L12 TiPd₃ by OFR2 -> cell volume per atom 15 Å³/atom; vs observed: volume 13.94 Å³/atom (diffraction)
CaZrGeO5 (C2/c) by r2SCAN -> cell volume per atom 13 Å³/atom
MoSi (P213) by SCAN -> cell volume per atom 14 Å³/atom
SrCaCd2 (Amm2) by BEEF-vdW -> cell volume per atom 34 Å³/atom
Fr₂AsCl₅ (I4mm) by PET-MAD-S 1.6 (machine-learned potential) -> cell volume per atom 35 Å³/atom
beta-cristobalite-type GeO2 (I-42d), -1.2% uniaxial strain along [001] by r2SCAN -> cell volume per atom 16 Å³/atom; vs observed: unstrained GeO2 (P42/mnm): volume 9.26 Å³/atom (diffraction)
SrPdAu₄ (P-6m2) by SCAN+rVV10 -> cell volume per atom 20 Å³/atom
Ga₃AlP₃N (Pmm2) by HSEsol -> cell volume per atom 17 Å³/atom